Within r²SCAN0, MnCr2S4 (I41/amd, no. 141) is found to have a theoretical largest eigenvalue gap in the neighborhood of the Fermi level of 2.682 eV, a theoretical energy gap between occupied and unoccupied states of 2.682 eV and a largest on-site spin moment of 4.451 μB. Experiment gives MnCr2S4 (Fd-3m) an ordered moment of 4.7 μB (powder, for Mn, 4.2 K, neutron diffraction).

an ordered Sn0.5Si0.5O2(0 0 1) slab (P-421m, no. 113) (d_slab = 11.9 Å) was studied in HSE03, where its electron affinity χ equals 4.8 eV.

TiSiC2 (R3m, no. 160) was studied in DFT-PBEsol, where its theoretical largest eigenvalue gap in the neighborhood of the Fermi level equals 1.231 eV and its theoretical energy gap between occupied and unoccupied states equals 1.231 eV.

Ga3Al3As5P (Cm) was studied in PBE0@PBE, where its theoretical energy gap equals 2.7 eV.